Calculated properties

monoclinic CuZrF6 (copper(II) hexafluorozirconate) (C2/m) by DFT-r2SCAN -> average volume per atom 15.8 Å³ per atom
monoclinic HfZn2F8 (C2/m) by DFT-r2SCAN -> average volume per atom 12.6 Å³ per atom
NbNi9Sb2 (P4/mmm) by DFT-r2SCAN -> average volume per atom 12.4 Å³ per atom
C6H10INO2 (P-1) by r2SCAN+rVV10 -> average volume per atom 9.8 Å³ per atom; vs experimental value: volume = 10.57 Å³/atom (293 K, diffraction)
hexagonal RhCoTa (P63/mmc) by DFT-r2SCAN -> average volume per atom 13.8 Å³ per atom
PdRhGeO6 (P42nm) by DFT-r2SCAN -> average volume per atom 10.1 Å³ per atom
orthorhombic ordered Sr0.5Ca0.5Ir (Amm2) by DFT-r2SCAN -> average volume per atom 26.3 Å³ per atom
Ni2Zn3 (P4/mmm) by DFT-r2SCAN -> average volume per atom 12.0 Å³ per atom